According to optB88-vdW, the Ta_Hf defect in tetragonal HfSb2 (space group #129) (1/8 substitution) has a mean density of states in a window of roughly ±0.4 eV centred on EF of 0.354 states/eV per atom. At the HSEsol level, PdPtF8 (space group Imm2) (remark: doubtful) shows a mh* (harmonic average over directions) of 3.984 m_0. As measured, HfSe2 (P-3m1) has a smallest direct gap of 2.02 eV (1T, reflectivity). At the PBE0@PBE level, 1T-HfSe2 (space group P-3m1) shows a calculated smallest valence-to-conduction band gap at the same k-point of 3.073 eV. At the r2SCAN+rVV10 level, the neutral V_I defect (site 2 of 3) in rhombohedral Na4AgI5 (space group #166) (30-atom cell, chemical potentials of the pure elements) (remark: doubtful: it includes the strain energy of another functional's geometry) shows a ΔEf of 4.22 eV.